DFT results

| Crystal | Space group | System | lab value | Functional | Remark | Average volume per atom [Å3/atom] |
|---|---|---|---|---|---|---|
| Ca2SF2 | P-3m1 | - | - | PET-MAD-S 1.6+D3(BJ) (machine-learned potential) | - | 17.1 |
| K3NaN4I2 | Cm | - | - | HSEsol | - | 27.0 |
| fluorine | Fmmm | at a pressure of 2 GPa | - | PBEsol+D3 | - | 12.4 |
| TaTi2Al4 | I4/mmm | - | - | r²SCAN+SOC | - | 16.2 |
| ilmenite lithium niobate | - | - | volume 11.26 Å³/atom (diffraction) | HSE06 | - | 11.1 |
| FeMo3Al2 | P3m1 | - | - | MACE-MPA-0 (machine-learned potential) | not the ground state | 14.4 |
| W2IrPt | Cmmm | - | - | r2SCAN | - | 15.1 |
| ZnZr3O | Pm-3m | - | - | MACE-MPA-0 (machine-learned potential) | - | 17.1 |
| CaAsH | P2_1/m | - | - | r2SCAN | - | 19.1 |
| strontium pyrophosphate | C2/m | - | Sr2P2O7 (Pna21): volume 14.42 Å³/atom (diffraction) | optB88-vdW | - | 14.8 |
| K5CuO4 | C2/m | - | - | MACE-MPA-0 (machine-learned potential) | - | 20.2 |
| In3PAs2 | Imm2 | - | - | GFN1-xTB (tight binding) | - | 27.5 |